First-principles data

Task: estimate the DFT-r2SCAN result for Ta2Nb3C2N3 in Amm2, orthorhombic (+3.6% biaxial strain in the (001) plane).
Answer: mean atomic volume 11.7 Å³/atom

In experiments on Bi2Te3 (R-3m), the volume is 33.95 Å³/atom (diffraction).
Q: What does rev-vdW-DF2 give for alpha-Bi2Te3?
A: The mean atomic volume is 34.8 Å³/atom.

Q: What does DFT-PBEsol give for Ba2TiRuO6 in P4/mmm, tetragonal (-0.5% biaxial strain in the (001) plane)?
A: The mean atomic volume is 12.5 Å³/atom.

Task: estimate the DFT-PBEsol result for AuCuSn2 in P-3m1.
Answer: mean atomic volume 20.4 Å³/atom

Q: What does PBE+D3(BJ) give for BiAlO3 in R3m, rhombohedral (+1.5% biaxial strain in the (0001) plane)?
A: The mean atomic volume is 11.5 Å³/atom.

Task: estimate the rVV10 result for GeSb2S4 in R3m, rhombohedral (at 3 GPa).
Answer: mean atomic volume 22.7 Å³/atom

Task: estimate the PET-OMat-S (machine-learned potential) result for TaVCSi in R3m, rhombohedral.
Answer: mean atomic volume 12.9 Å³/atom

Q: What does PET-MAD-S 1.6+D3(BJ) (machine-learned potential) give for TiSi2O6 in C222, orthorhombic (+1.2% biaxial strain in the (100) plane)?
A: The mean atomic volume is 15.7 Å³/atom.

Q: What does DFT-PBE give for Bi2FeAlO6 in R3, rhombohedral (+2.4% biaxial strain in the (11-20) plane)?
A: The mean atomic volume is 12.8 Å³/atom.

Task: estimate the DFT-PBE result for PbSn4 in I-4m2.
Answer: mean atomic volume 38.4 Å³/atom

Q: What does DFT-PBEsol give for NbCrGe in P-62m, hexagonal (+4.5% uniaxial strain along [0001])?
A: The mean atomic volume is 14.5 Å³/atom.

Task: estimate the DFT-PBE result for Ba2H3NS6 in P-62m, hexagonal.
Answer: mean atomic volume 22.2 Å³/atom

Q: What does SevenNet-0 (machine-learned potential) give for CdNb2Se6 in P42/mnm, tetragonal?
A: The mean atomic volume is 26.2 Å³/atom.

Task: estimate the rigid-ion Morse (force field) result for BaSrTi2O6 in Pmm2 (-1% biaxial strain in the (100) plane) (remark: doubtful).
Answer: mean atomic volume 12.3 Å³/atom

Task: estimate the rev-vdW-DF2 result for InScPI in P4mm, tetragonal.
Answer: mean atomic volume 30.0 Å³/atom

Q: What does DFT-PBE give for TlCuO in Cmme, orthorhombic?
A: The mean atomic volume is 20.9 Å³/atom.

Q: What does PET-MAD-S 1.6 (machine-learned potential) give for ordered In0.75Al0.25Sb0.25As0.75 in P3m1, trigonal?
A: The mean atomic volume is 28.5 Å³/atom.

Q: What does DFT-r2SCAN give for HfZrVN3 in P3m1, trigonal (-0.8% biaxial strain in the (0001) plane) (remark: doubtful)?
A: The mean atomic volume is 10.7 Å³/atom.

Q: What does DFT-PBEsol give for Hf2Si2CGe3 in Amm2, orthorhombic?
A: The mean atomic volume is 19.5 Å³/atom.

Experimentally, HgS (F-43m) has a volume of 25.05 Å³/atom (diffraction).
Q: What does DFT-r2SCAN give for wurtzite HgS in P63mc?
A: The mean atomic volume is 26.2 Å³/atom.

Task: estimate the PET-OMat-S (machine-learned potential) result for Ge2SnN4 in Pm, monoclinic.
Answer: mean atomic volume 14.0 Å³/atom

When unstrained FeN (F-43m) is measured, the volume is 9.99 Å³/atom (diffraction).
Task: estimate the DFT-PBEsol result for gamma''-FeN (+1.2% biaxial strain in the (001) plane).
Answer: mean atomic volume 9.2 Å³/atom

Task: estimate the PBE+U result for SrFeTaO5 in C2/c, monoclinic.
Answer: mean atomic volume 14.4 Å³/atom

Experimentally, AuCd (Pm-3m) has a volume of 18.30 Å³/atom (diffraction).
Q: What does DFT-r2SCAN give for AuCd in P-6m2, hexagonal?
A: The mean atomic volume is 19.2 Å³/atom.

Task: estimate the DFT-PBEsol result for SnRuAs2 in R3m (at 1 GPa).
Answer: mean atomic volume 23.3 Å³/atom

When CuI (F-43m) at ambient pressure is measured, the volume is 29.08 Å³/atom (diffraction).
Q: What does SCAN give for marshite (CuI) (at 8 GPa)?
A: The mean atomic volume is 24.0 Å³/atom.

Task: estimate the DFT-r2SCAN result for CsNa2CuTe2 in P4mm, tetragonal.
Answer: mean atomic volume 37.5 Å³/atom

When YCd3 (Fm-3m) at ambient pressure is measured, the volume is 25.45 Å³/atom (diffraction).
Q: What does SevenNet-l3i5 (machine-learned potential) give for YCd3 in Fm-3m (at 3 GPa)?
A: The mean atomic volume is 22.3 Å³/atom.

Q: What does DFT-PBEsol give for LiW2O6 in Fm-3m, cubic?
A: The mean atomic volume is 12.5 Å³/atom.

Q: What does DFT-PBEsol give for MgMnO3 in Pm-3m, cubic?
A: The mean atomic volume is 9.9 Å³/atom.

Q: What does PET-OMAD-S (machine-learned potential) give for MoRh in R-3m, rhombohedral (+2% biaxial strain in the (0001) plane)?
A: The mean atomic volume is 14.7 Å³/atom.

Task: estimate the PET-OMat-S (machine-learned potential) result for ordered Hf0.5Zr0.5TaSi2 in Pmm2, orthorhombic (+1% biaxial strain in the (001) plane).
Answer: mean atomic volume 17.1 Å³/atom